Simulation summary

| Formula | Space group | Theory | Average volume per atom [Å³ per atom] | lab value |
|---|---|---|---|---|
| Co2Cu6Ni2PdPt5 | P1 | PET-OMat-S (machine-learned potential) | 13 | - |
| Pb2Si | Fm-3m | TM | 28 | - |
| CuGaMn | P6_3/mmc | SevenNet-0 (machine-learned potential) | 13 | - |
| In2Lu6OS11 | P1 | MACE-MPA-0 (machine-learned potential) | 23 | - |
| AsBi3O4Se3 | Amm2 | DFT-r2SCAN | 19 | - |
| Co6MnMo | Amm2 | MACE-MPA-0 (machine-learned potential) | 11 | - |
| BeHg3S4 | P-43m | DFT-PBEsol | 22 | - |
| SrSnO3 | R-3c | DFT-PBEsol | 13 | SrSnO3 (Pnma): volume 13.13 Å³/atom (diffraction) |
| Cs2Rh2SSe3 | Cm | MACE-MPA-0 (machine-learned potential) | 25 | - |
| Ir2Ta | Cmmm | DFT-r2SCAN | 15 | - |
| Cu2SnTe3 | Cm | MACE-MPA-0 (machine-learned potential) | 29 | - |
| BaGe2O7Zn2 | Cmcm | DFT-r2SCAN | 15 | - |
| Co2Cu3Ni2 | C2/m | DFT-PBEsol | 11 | - |
| CoNi2Pt3 | C2/m | r2SCAN+rVV10 | 13 | - |
| HfPd2Ti2Zr | I4/mmm | PET-OMat-S (machine-learned potential) | 18 | - |
| Co3Ni2Pt | P3m1 | PET-OMat-S (machine-learned potential) | 12 | - |